{"formula": "MnVP2O8F2", "sg": "P-1, #2", "case": "neutral P vacancy defect, 28 atoms/cell", "xc": "HISS", "remark": "doubtful", "computed widest gap near the Fermi level [eV]": 1.585, "computed gap between filled and empty levels [eV]": 1.585, "net spin moment of the cell [μB]": 3, "largest spin moment on one atom [μB]": 2.537}
{"formula": "Tl4Br3At", "sg": "Cmmm, #65", "case": "Tl-site Zn (next to 2 At and 4 Br), 1 of 16 replaced", "xc": "PBEsol", "remark": "doubtful: the moment doesn't fit the electron count, so bands are partly filled on this k-mesh", "computed widest gap near the Fermi level [eV]": 1.116, "computed gap between filled and empty levels [eV]": 0.000}
{"formula": "rubidium chlorochromate (RbCrO3Cl)", "sg": "P21/c, #14", "xc": "GW (G₀W₀@r2SCAN)", "computed widest gap near the Fermi level [eV]": 5.818, "computed gap between filled and empty levels [eV]": 5.818}
{"formula": "CdI2-type silicon disulfide", "case": "S-site Se, 3.12% Se substitution", "xc": "GW (G₀W₀@r2SCAN)", "computed widest gap near the Fermi level [eV]": 2.440, "computed gap between filled and empty levels [eV]": 2.440}
{"formula": "Cs2H2SSe", "sg": "P1", "xc": "HSE06", "computed widest gap near the Fermi level [eV]": 3.887, "computed gap between filled and empty levels [eV]": 3.887}
{"formula": "pyrochlore scandium disilicate", "sg": "Fd-3m, #227", "xc": "HSE06", "computed widest gap near the Fermi level [eV]": 5.679, "computed gap between filled and empty levels [eV]": 5.679}
{"formula": "Cd2HgAsI3", "sg": "Pm, #6", "case": "Cd-site In (site 2 of 2), 1 of 8 replaced", "xc": "PBEsol", "computed widest gap near the Fermi level [eV]": 0.604, "computed gap between filled and empty levels [eV]": 0.000}
{"formula": "MgB2GeO6", "sg": "R-3", "xc": "DSH", "computed widest gap near the Fermi level [eV]": 8.836, "computed gap between filled and empty levels [eV]": 8.836}
{"formula": "Hg3Zn3SeTe5", "sg": "Pm, #6", "case": "Hg-site Li (site 2 of 3), 1 of 6 replaced", "xc": "r2SCAN+D3(BJ)-ATM", "computed widest gap near the Fermi level [eV]": 0.689, "computed gap between filled and empty levels [eV]": 0.000}
{"formula": "MgO2", "sg": "Pa-3", "case": "Pb substituting for Mg, 1 in 16", "observed": "MgO2 (Pa-3): optical gap = 4.41 eV (nanostructure, UV-Vis absorption)", "xc": "DD-RSH-CAM", "computed widest gap near the Fermi level [eV]": 6.646, "computed gap between filled and empty levels [eV]": 6.646}
{"formula": "Pb2SnSTe2", "sg": "P3m1", "case": "Sb substituting for Pb (next to 6 Te), 1 in 8", "xc": "r²SCAN", "computed widest gap near the Fermi level [eV]": 0.657, "computed gap between filled and empty levels [eV]": 0.000}
{"formula": "MgZn2S2Se", "sg": "Cm, #8", "case": "neutral Zn vacancy defect (next to 2 S and 2 Se), 36 atoms/cell", "xc": "DD-r2SCANH", "computed widest gap near the Fermi level [eV]": 2.447, "computed gap between filled and empty levels [eV]": 0.593, "net spin moment of the cell [μB]": 2, "largest spin moment on one atom [μB]": 0.480}
{"formula": "WMoS3Te", "sg": "Pm, #6", "case": "neutral Mo antisite on the W site (next to 5 S and 1 Te), 24 atoms/cell", "xc": "vdW-DF2", "computed widest gap near the Fermi level [eV]": 0.571, "computed gap between filled and empty levels [eV]": 0.571}
{"formula": "Pd2GeO6", "case": "O-site F (next to 2 Ge and 1 Pd) in a sheet, 1 of 30 replaced", "xc": "HISS", "computed widest gap near the Fermi level [eV]": 3.245, "computed gap between filled and empty levels [eV]": 3.245, "net spin moment of the cell [μB]": 1, "largest spin moment on one atom [μB]": 0.611}
{"formula": "Al2Si2O7", "sg": "P21/c", "case": "neutral O vacancy (site 3 of 4), 44-atom cell", "xc": "r2SCANh", "computed widest gap near the Fermi level [eV]": 6.158, "computed gap between filled and empty levels [eV]": 6.158}
{"formula": "LiSc2RuO6", "sg": "P21/c, #14", "case": "neutral Ru vacancy defect, 40 atoms/cell", "xc": "HSE06", "remark": "not the ground state", "computed widest gap near the Fermi level [eV]": 0.381, "computed gap between filled and empty levels [eV]": 0.381, "net spin moment of the cell [μB]": 4, "largest spin moment on one atom [μB]": 1.253}
{"formula": "ordered ZnS0.125Se0.875", "sg": "P1, #1", "xc": "HSE06", "computed widest gap near the Fermi level [eV]": 2.544, "computed gap between filled and empty levels [eV]": 2.544}
{"formula": "Pb7SnS6Se2", "sg": "P-1, #2", "case": "neutral O interstitial defect, 32 atoms/cell", "xc": "HSE06", "computed widest gap near the Fermi level [eV]": 0.711, "computed gap between filled and empty levels [eV]": 0.711}
{"formula": "CdHg2SeTe2", "sg": "C2, #5", "case": "Cd-site Al, 1 of 4 replaced", "xc": "HSE06", "computed widest gap near the Fermi level [eV]": 0.787, "computed gap between filled and empty levels [eV]": 0.000}
{"formula": "indium sulfide (In2S3)", "sg": "P-1, #2", "case": "S-site Bi (site 1 of 3), 1 of 18 replaced", "observed": "undoped In2S3 (I41/amd): band gap = 2.1 eV", "xc": "HSE06", "computed widest gap near the Fermi level [eV]": 0.515, "computed gap between filled and empty levels [eV]": 0.000}
{"formula": "Ba3Cr2S6", "sg": "R-3c, #167", "case": "neutral Ba vacancy defect, 44 atoms/cell", "xc": "DD-RSH-CAM", "remark": "not the ground state", "computed widest gap near the Fermi level [eV]": 1.886, "net spin moment of the cell [μB]": 22, "largest spin moment on one atom [μB]": 3.237}
{"formula": "lithium tetraborate (Li2B4O7)", "sg": "I41cd, #110", "case": "O-site As (site 3 of 4), 1 of 28 replaced", "observed": "undoped Li2B4O7 (I41cd): optical gap = 7.3 eV (absorption edge)", "xc": "DSH", "remark": "doubtful", "computed widest gap near the Fermi level [eV]": 4.590}
{"formula": "strontium phosphide (Sr3P2)", "sg": "P-3m1, #164", "case": "neutral Xe interstitial defect, 30 atoms/cell", "xc": "DD-RSH-CAM", "computed widest gap near the Fermi level [eV]": 1.265, "computed gap between filled and empty levels [eV]": 1.265}
{"formula": "Na2PbCdCl6", "sg": "R3, #146", "case": "neutral Cl vacancy defect (site 1 of 2), 30 atoms/cell", "xc": "HSE06", "computed widest gap near the Fermi level [eV]": 2.983, "computed gap between filled and empty levels [eV]": 1.035, "net spin moment of the cell [μB]": 1, "largest spin moment on one atom [μB]": 0.282}
{"formula": "germanium diselenide (GeSe2)", "sg": "I-42d, #122", "observed": "GeSe2 (amorphous): optical gap = 2.2 eV (optical absorption)", "xc": "r2SCAN+D3(BJ)", "computed widest gap near the Fermi level [eV]": 1.854, "computed gap between filled and empty levels [eV]": 1.854}
{"formula": "SrLaFeSnO6", "sg": "Pc, #7", "case": "Sn-site Al, 1 of 4 replaced", "xc": "r²SCAN", "remark": "not the ground state", "computed widest gap near the Fermi level [eV]": 1.151, "computed gap between filled and empty levels [eV]": 0.000}
{"formula": "ordered HfS1.5Se0.5", "sg": "Pm, #6", "xc": "HSE06+D3(BJ)", "computed widest gap near the Fermi level [eV]": 1.575, "computed gap between filled and empty levels [eV]": 1.575}
{"formula": "ordered ZnSe0.5Te0.5", "sg": "P3m1, #156", "case": "neutral Te interstitial, 36 atoms/cell", "observed": "undoped ZnSe0.5Te0.5 (alloy, F-43m): band gap = 2.12 eV", "xc": "PBE0", "computed widest gap near the Fermi level [eV]": 2.339, "computed gap between filled and empty levels [eV]": 2.339}
{"formula": "Ag2CdSnS3Se", "sg": "Cm, #8", "case": "Ag-site Mg, 1 of 8 replaced", "xc": "HSE06", "remark": "doubtful", "computed widest gap near the Fermi level [eV]": 0.982}
{"formula": "CaPbTi2O6", "sg": "P4mm, #99", "xc": "HSE06", "computed widest gap near the Fermi level [eV]": 3.296, "computed gap between filled and empty levels [eV]": 3.296}
{"formula": "CuIn4AlSe8", "sg": "P-42m, #111", "xc": "HSE06", "computed widest gap near the Fermi level [eV]": 1.298, "computed gap between filled and empty levels [eV]": 1.298}
{"formula": "In4Ga4P3As5", "sg": "Pm, #6", "xc": "HSE06", "computed widest gap near the Fermi level [eV]": 1.041, "computed gap between filled and empty levels [eV]": 1.041}